Calculated properties

* CoNiAl2 (P4mm): MACE-MPA-0 (machine-learned potential) elastic stiffness constant C11 137.9 GPa, elastic stiffness constant C12 158.5 GPa, elastic stiffness constant C13 108.0 GPa, elastic stiffness constant C33 260.7 GPa, elastic stiffness constant C44 104.3 GPa
* ordered Si0.75Sn0.25 (P-4m2), under biaxial strain of -1.6% in the (001) plane: MACE-MPA-0 (machine-learned potential) strain energy 3.712 meV per atom, ⟨σ∥⟩ (tension positive) -1.550 GPa
* 3R-copper indium oxide: PBEsol density 6.380 g/cc, average nearest-neighbor distance 1.915 Å, length of lattice vector a 3.310 Å, lattice constant c 17.31 Å, average nearest-neighbor distance at the 6-coordinate In site 2.186 Å; vs experimental value: a = 3.29, c = 17.39 Å (3-layer polytype, powder)
* Mn2SeTe (P3m1): PBE (remark: not the ground state) density 4.522 g/cc, average nearest-neighbor distance 2.611 Å, length of lattice vector a 4.346 Å, lattice constant c 7.103 Å, average nearest-neighbor distance at the 4-coordinate Mn site 2.666 Å
* Zn3S2Se (Cm): r²SCAN length of lattice vector a 14.37 Å, b-axis lattice constant 3.871 Å, lattice constant c 9.231 Å, density 4.558 g/cc, average nearest-neighbor distance 2.351 Å, angle between the a and c axes of the conventional cell 105.7 deg
* Ca4Sc2Mn2O11 (P4/mmm): PET-OMat-S (machine-learned potential) (remark: not the ground state) lowest zone-center optical phonon frequency (negative if imaginary) -232.3 cm⁻¹
* 2H-germanium: r²SCAN (remark: without LO-TO splitting) maximum zone-center phonon frequency (no LO-TO splitting) 299 cm⁻¹; vs experimental value: highest zone-centre phonon = 299 cm⁻¹ (4-layer polytype, powder, Raman)
* TiMo2ReTe8 (P-6m2): LDA density of states within about 0.4 eV of the Fermi energy 0.450 states/eV per atom
* ordered Si0.75Ge0.25O2 (R-3), under biaxial strain of +1.5% in the (0001) plane: PBEsol atomic volume 7.8 Å³/atom
* paraelectric cesium dihydrogen phosphate: PBE atomic volume 15.4 Å³/atom; vs experimental value: volume = 14.67 Å³/atom (diffraction)
* Yb2SO (P4/mmm), under biaxial strain of +2% in the (001) plane: MACE-MPA-0+D3(BJ) (machine-learned potential) strain energy 11.35 meV per atom, ⟨σ∥⟩ (tension positive) 4.911 GPa
* RuNi3Ge4 (Pm): LDA (remark: doubtful: it includes the strain energy of another functional's geometry) ΔEf -0.35 eV/atom
* WNbSi4 (P4/mmm): r2SCAN+rVV10 atomic volume 13.9 Å³/atom
* PbSi7C8 (P3m1): WC (remark: doubtful: it includes the strain energy of another functional's geometry) ΔEf 0.06 eV/atom
* V2TaNbO8 (Pm), ferromagnetic: LDA net magnetic moment μ 0.27 μB/atom
* TiCrP (P-62m): PBEsol theoretical band-gap energy 0.00 eV
* HfVS4 (P21/c): r²SCAN density of states within about 0.4 eV of the Fermi energy 0.369 states/eV per atom, DOS spin polarization near EF 91.71 %, maximum local spin moment 1.222 Bohr magnetons
* CsNaH2O2 (Pm): PBEsol density 2.923 g/cc, average nearest-neighbor distance 1.503 Å, length of lattice vector a 4.599 Å, b-axis lattice constant 4.117 Å, average nearest-neighbor distance at the 15-coordinate Cs site 3.241 Å
* LiAg2SbI6 (P4/m): PBE+D3(BJ) ΔEf -0.45 eV/atom
* VSnS3Se (P3m1): PBE+D3(BJ) density of states within about 0.2 eV of the Fermi energy 0.415 states/eV per atom, DOS spin polarization near EF 73.76 %, maximum local spin moment 1.152 Bohr magnetons
* SnGe2STe2 (Cm), +2% strain applied along the [010] axis: PBE longest Sn bond length in the first coordination shell 3.361 Å, mean transverse strain ε_trans -0.619 %
* antifluorite rubidium sulfide (Fm-3m), 3 GPa: r²SCAN atomic volume 34.3 Å³/atom; vs experimental value: Rb2S (Fm-3m) at ambient pressure: volume = 37.31 Å³/atom (diffraction)
* Ni3B (Pnma), +2.4% uniaxial strain along [010]: SCAN density of states within about 0.4 eV of the Fermi energy 0.838 states/eV per atom
* BaLaAg10 (Pmmm): PBE atomic volume 22.9 Å³/atom
* InCuO (P2/c), +1.5% strain applied along the [100] axis: MACE-MPA-0 (machine-learned potential) (remark: doubtful: it relaxed to a cell whose proportions differ from the given one's by over 8%) atomic volume 18.4 Å³/atom
* Sn2NF4I (Pmmm): r²SCAN theoretical band-gap energy 0.00 eV
* Pt2SSeTe2 (Pm), +2% biaxial strain in the (001) plane, other dimensions held: rev-vdW-DF2 average nearest-neighbor distance 2.581 Å, minimum first-shell distance around S 2.488 Å, longest S bond length in the first coordination shell 2.538 Å
* InGa2Al2As5 (I-4m2), +1% biaxial strain in the (001) plane: PBEsol length of lattice vector a 4.110 Å, lattice constant c 28.49 Å, density 4.713 g/cc, average nearest-neighbor distance 2.486 Å, minimum first-shell distance around Ga 2.469 Å, longest Ga bond length in the first coordination shell 2.480 Å
* ZnCdAl4O8 (F-43m): PBEsol ΔEf -2.59 eV/atom
* TmCd (Pm-3m), at the lattice parameters of TmZn: LDA (remark: doubtful) density of states within about 0.2 eV of the Fermi energy 4.812 states/eV per atom
* PbSiCTe (R3m): LDA ΔEf 0.68 eV/atom
* AuCu3Sn4 (P2/m), under biaxial strain of +1.6% in the (001) plane: PBE longest Au bond length in the first coordination shell 2.870 Å, out-of-plane strain normal to (001) -1.896 %